First-principles data

formula & space group & system & theory & remark & result & experiment \\
\hline
CdTaAsO6 & No. 149 & - & r2SCAN+rVV10 & - & conduction-band effective mass 0.43 m0 & - \\
indium orthoarsenate (010) surface & No. 13 & - & band alignment in G0W0 (on r2SCAN's bands) & - & E_vac − E_VBM at the G0W0 level 10.16 eV; depth of the G0W0 conduction band minimum below the vacuum level at the most stable surface 6.48 eV & - \\
scandium oxide fluoride & No. 29 & - & r2SCAN+rVV10 & - & ΔE_f -4.12 eV atom⁻¹ & - \\
SnO co-doped with 10^20 cm⁻³ Na and 10^19.4 cm⁻³ Pb and grown at 300 °C with an anion share of 1 & - & - & VASP (PBEsol with hybrid band edges) & - & log₁₀ of the hole density in cm⁻³ 20.00; base-10 logarithm of the compensating charge per cubic centimeter 15.68; log10 of the solid solubility limit in atoms/cm³ 17.50; thermodynamic supersaturation 0.500 eV & - \\
KCu3Te2 & No. 12 & - & DFT-r2SCAN & - & ΔE_f -0.40 eV atom⁻¹ & - \\
KCdPO4 & No. 82 & - & DFT-r2SCAN & - & V/N 15.9 Å3/atom & - \\
AcCBr & No. 12 & - & r2SCAN+rVV10 & - & magnetic moment per atom 0.00 Bohr magnetons per atom & - \\
ErNi2Si2 & I4/mmm & (103) surface & the study of adsorption in BEEF-vdW (on RPBE's structures) & - & BEEF-vdW ensemble uncertainty in the N adsorption energy 0.35 eV & - \\
Ca2PN3 & Cmc21 & - & DFT-r2SCAN & - & calculated band gap E_g 2.71 eV & - \\
Sc3Si2 & No. 127 & - & DFT-r2SCAN & - & ΔE_f -0.77 eV atom⁻¹ & - \\
Co2NiAl3 & No. 164 & H interstitial (H_i) & DFT-r2SCAN & - & binding energy for single-H insertion -0.62 eV; change in cell volume induced by one extra hydrogen atom 3.4 Å3; net cell magnetic moment change ΔM for one added H atom 0.60 μB & - \\
BAs, doped with 10^17.15 cm⁻³ Zn, grown at 900 °C with anion share 0 and 10^−1 bar of hydrogen, annealed at 700 °C & - & - & VASP (PBEsol) & - & log₁₀ of the hole density in cm⁻³ 17.00; acceptor level above the valence band maximum 0.0790 eV; thermodynamic supersaturation 0.388 eV & - \\
ScNbRh2As2 (101) surface & No. 11 & - & PET-MAD & - & machine learning force field (MLFF) energy of nondissociative N2 adsorption at MLFF-relaxed geometries -0.94 eV & - \\
Co2PtCu & No. 129 & - & DFT-r2SCAN & - & crystallographic density D_x 12.79 g/cc; formation energy ΔE_cp relative to the most competing phases 60 meV per atom; cohesive energy E_c 4.83 eV atom⁻¹; electronic density of states at the Fermi level N(E_F) 0.61 per eV per atom & - \\
Mn2SbO6 & No. 8 & - & r2SCAN+U & - & magnetic moment per atom 0.78 Bohr magnetons per atom & - \\
Na3TbCl6 & R-3 & element: Na, temperature: 600, vacancies: 2 & PET-OMat corrected by r2SCAN, by classical dynamics & an upper limit & log10 Na self-diffusivity (or upper limit) in MD simulations with a DFT-corrected force field at T = 600 K and 2% Na-site vacancy concentration -6.65 cm²/s; log₁₀ of the MD-simulated 600 K Na ionic conductivity σ (Na vacancy fraction 2%, DFT-corrected machine-learning potential, may be an upper limit) -1.80 S/cm & - \\
TaSiAs & No. 129 & - & r2SCAN+rVV10 & - & ΔE_f -0.57 eV atom⁻¹ & - \\
LiReN2 & No. 194 & - & DFT-r2SCAN & - & elastic shear modulus 134 GPa; elastic modulus 328 GPa & - \\
SrAgSb (001) surface & No. 129 & - & r2SCAN+rVV10 & - & electron work function 2.20 eV & - \\
RhTe & R-3m & - & DFT-r2SCAN & - & crystallographic density D_x 8.56 g/cc; cohesive energy E_c 4.02 eV atom⁻¹; electronic density of states at the Fermi level N(E_F) 0.66 per eV per atom & - \\
CsCdSbSe3 & No. 14 & - & r2SCAN+rVV10 & - & crystallographic density D_x 5.10 g/cc; formation energy ΔE_cp relative to the most competing phases -4 meV per atom; cohesive energy E_c 2.98 eV atom⁻¹ & - \\
farringtonite Mg3(PO4)2 & P21/c & - & DFT-r2SCAN & - & V/N 12.1 Å3/atom & volume = 12.24 Å³/atom (296 K, diffraction) \\
ThNH & No. 216 & - & DFT-HSE06 & - & calculated band gap E_g 3.41 eV & - \\
KPaO3 & Pm-3m & (100) surface, another cut & r2SCAN+rVV10 & may be polar & surface energy σ 1.57 J/m^2 & - \\